Simulation summary

Calculations on ordered MoS$_{0.5}$Se$_{0.5}$Te in P3m1 with r2SCAN meta-GGA (remark: doubtful: it includes the strain energy of another functional's geometry) yield a formation enthalpy of -0.55 eV/atom.
Calculations on ordered Sn$_{0.5}$Ge$_{0.5}$S$_{0.25}$Se$_{0.25}$Te$_{0.5}$ in Pm (4 + 4 superlattice) with DFT-LDA (remark: doubtful: it includes the strain energy of another functional's geometry) yield a formation enthalpy of -0.21 eV/atom.
Calculations on TiSiN$_2$O in Cc with SevenNet-l3i5 (machine-learned potential) yield a formation enthalpy of -1.75 eV/atom.
In the lab, BaO2 (I4/mmm) shows a formation enthalpy of -634 kJ/mol, or -2.19 eV/atom (298 K). With DFT (PBE), we obtain for tetragonal barium dioxide in I4/mmm a formation enthalpy of -1.88 eV/atom.
Calculations on BiAuPCl in R3m with rSCAN (remark: doubtful: it includes the strain energy of another functional's geometry) yield a formation enthalpy of -0.05 eV/atom.
With r2SCAN meta-GGA, we obtain for ordered TiTa$_{0.5}$Nb$_{0.5}$CuRu in Pmmm (1 + 1 superlattice) a formation enthalpy of -0.25 eV/atom.
Calculations on Hf$_2$LaKO$_6$ in Pmm2 with DFT (PBEsol) yield a formation enthalpy of -3.40 eV/atom.
With r2SCAN meta-GGA, we obtain for Mo$_2$NbNi in Fm$\bar{3}$m (remark: doubtful: it includes the strain energy of another functional's geometry) a formation enthalpy of 0.26 eV/atom.
With PW91, we obtain for Sn$_4$CuAgCo$_2$ in P2/m (remark: doubtful: it includes the strain energy of another functional's geometry) a formation enthalpy of 0.01 eV/atom.
Calculations on SnIn$_5$Ag$_2$ in P4mm with r2SCAN meta-GGA yield a formation enthalpy of 0.03 eV/atom.
Calculations on NbTa$_2$CN$_2$ in Amm2 with DFT (PBEsol) yield a formation enthalpy of -1.03 eV/atom.
Calculations on antiperovskite InTi$_3$C with DFT-LDA (remark: doubtful: it includes the strain energy of another functional's geometry) yield a formation enthalpy of -0.65 eV/atom.
With DFT (PBE), we obtain for InGaScN$_3$ in Pm (1 + 1 superlattice) a formation enthalpy of -0.63 eV/atom.
Calculations on ordered W$_{0.5}$Mo$_{0.5}$Se$_2$ in P$\bar{6}$m2 with optB86b-vdW (remark: doubtful: it includes the strain energy of another functional's geometry) yield a formation enthalpy of -0.62 eV/atom.
With RPBE, we obtain for Fe$_2$PtNi in P4/mmm (2 + 2 superlattice) (remark: doubtful: it includes the strain energy of another functional's geometry) a formation enthalpy of -0.13 eV/atom.
With r2SCAN meta-GGA, we obtain for PtInNb$_6$ in P$\bar{4}$m2 (2 + 2 superlattice) a formation enthalpy of -0.27 eV/atom.
With vdW-DF-cx, we obtain for a 2D form of ordered In$_{0.5}$Ga$_{0.5}$Te (remark: doubtful: it includes the strain energy of another functional's geometry) a formation enthalpy of -0.24 eV/atom.
Calculations on ordered SnTe$_{0.5}$Se$_{0.5}$ in P4/mmm with DFT (PBE) yield a formation enthalpy of -0.32 eV/atom.
With RPBE+D3, we obtain for BiNaTe$_2$ in I4$_1$/amd (remark: doubtful: it includes the strain energy of another functional's geometry) a formation enthalpy of -0.54 eV/atom.
Calculations on ordered KCl$_{0.5}$I$_{0.25}$Br$_{0.25}$ in P2/c (2 + 2 superlattice) with DFT (PBE) yield a formation enthalpy of -1.85 eV/atom.
With optB86b-vdW, we obtain for CoMnAs in F$\bar{4}$3m (remark: doubtful: it includes the strain energy of another functional's geometry) a formation enthalpy of -0.17 eV/atom.
Calculations on InNi$_2$Sb in Pmn2$_1$ with DFT (PBE) yield a formation enthalpy of -0.15 eV/atom.
Calculations on ordered Ta$_{0.5}$Nb$_{0.5}$As$_{0.5}$P$_{0.5}$ in Pmm2 (1 + 1 superlattice) with DFT (PBE) yield a formation enthalpy of -0.80 eV/atom.
With DFT (PBEsol), we obtain for ordered ScTa$_{0.5}$Nb$_{0.5}$Ru$_2$ in P4/nmm (2 + 2 superlattice) a formation enthalpy of -0.56 eV/atom.
With MACE-MPA-0 (machine-learned potential), we obtain for BiLa$_2$K$_2$Sb in Imm2 (1 + 1 superlattice) a formation enthalpy of -0.47 eV/atom.
With PBE+D3(BJ), we obtain for a sheet of ScBiSe2Te a formation enthalpy of -0.79 eV/atom.
Calculations on MoNbSSe$_3$ in Pmm2 with rVV10 yield a formation enthalpy of -0.78 eV/atom.
Calculations on Zn$_3$Mg$_3$SSe$_5$ in Cm (2 + 2 superlattice) with PET-OMat-S (machine-learned potential) yield a formation enthalpy of -0.99 eV/atom.
In the lab, HfSiO4 (I41/amd) shows a formation enthalpy of -2050 kJ/mol (powder, 298 K, drop solution calorimetry). Calculations on hafnium(IV) silicate in Cmmm with DFT (PBE) (remark: doubtful: it includes the strain energy of another functional's geometry) yield a formation enthalpy of -2.95 eV/atom.
Calculations on CdPbSeTe in R3m with DFT-LDA yield a formation enthalpy of -0.38 eV/atom.
In experiments on FeCo2Si (Fm-3m), the formation enthalpy is -154 kJ/mol (powder, 298 K, high-temperature direct synthesis calorimetry). Calculations on Heusler FeCo$_2$Si with DFT (PBE) yield a formation enthalpy of -0.36 eV/atom.
Calculations on TaNbMo2As4 in Pm (1 + 1 superlattice) with DFT (PBE) yield a formation enthalpy of -0.38 eV/atom.